DFT results

r2SCAN meta-GGA run on (001)-oriented Sr₂BiScO₆ surface (space group P2₁/c) finished: surface energy = 1.1 J/m²
r²SCAN, for the best-conducting or the mean polarisation run on BaTa₃O₈ (space group Cmmm) finished: energy of the lowest plasmon for the best-conducting or the mean polarisation = 1.91 eV
DFT (PBEsol) run on Pd6SiSe2 (space group P-62m) finished: density = 10.00 g/cm³, energy above competing phases = 20 meV/atom, states at Fermi level = 0.43 per eV per atom
DFT (PBEsol) run on ScZr₂N₃ (space group P6₃mc) finished: shear modulus = 174 GPa, Young's modulus = 422 GPa
r2SCAN meta-GGA run on Bi2GaO5 (space group C2/c) finished: volume = 15 Å³ per atom
r²SCAN+U run on AlVWO₆ (space group Cmmm) finished: shear modulus = 117 GPa, Young's modulus = 300 GPa
DFT (PBEsol) run on cubic potassium metatantalate, temperature: 300, grain: 20 finished: lattice thermal conductivity in its best direction at 300 K by the Boltzmann equation in PBEsol = 11.66 W/(m K), mean lattice thermal conductivity with one isotope of each element at 300 K by the Boltzmann equation in PBEsol = 11.73 W/(m K), share of the heat-carrying phonons' scattering that is by four-phonon collisions at 300 K by the Boltzmann equation in PBEsol = 21.2 %, free path beyond which half of the heat is carried at 300 K by the Boltzmann equation in PBEsol = 7.5 nm, lattice thermal conductivity along a at 300 K by the Boltzmann equation in PBEsol = 11.66 W/(m K), lattice thermal conductivity along b at 300 K by the Boltzmann equation in PBEsol = 11.66 W/(m K); vs expt.: thermal conductivity = 13.1 W/(m K) (300 K)
r2SCAN meta-GGA run on (001)-oriented Ag₂MgGeS₄ surface (space group I4̄2m) finished: surface energy = 0.4 J/m²